First-principles data

| Formula | Symmetry | System | Functional | Atomic volume [A^3/atom] | expt. |
|---|---|---|---|---|---|
| tetragonal Al2Ga | No. 139 | at p = 5 GPa | GGA-PBE | 16 | - |
| Hg5S2Se2Te | Imm2 | - | SevenNet-l3i5 (machine-learned potential) | 30 | - |
| monoclinic NbCoO2S2 | No. 6 | at p = 8 GPa | SevenNet-l3i5 (machine-learned potential) | 14 | - |
| orthorhombic Pb2SnSeTe2 | No. 44 | - | GGA-PBE | 33 | - |
| orthorhombic nickel monosilicide | No. 62 | biaxial ε∥ = +0.8%, (001) plane | PET-OMat-S (machine-learned potential) | 12 | unstrained NiSi (Pnma): volume 12.09 Å³/atom (diffraction) |
| rhombohedral BAl7P8 | No. 160 | - | PBE+D3 | 20 | - |
| tetragonal WZrNbN3 | No. 107 | - | MACE-MPA-0 (machine-learned potential) | 11 | - |
| CsAlO2 | Fd-3m | - | GGA-PBEsol | 17 | volume 16.60 Å³/atom (diffraction) |
| EuTi4O9 | Pmmn | - | PBE+U | 13 | - |
| cubic AlPtMo6 | No. 200 | - | GGA-PBEsol | 15 | - |
| orthorhombic GaInAsSb | No. 25 | at p = 3 GPa | PET-OMat-S (machine-learned potential) | 28 | - |
| rock-salt GeSe | Fm-3m | - | r²SCAN+rVV10 | 22 | GeSe (Pnma): volume 22.91 Å³/atom (diffraction) |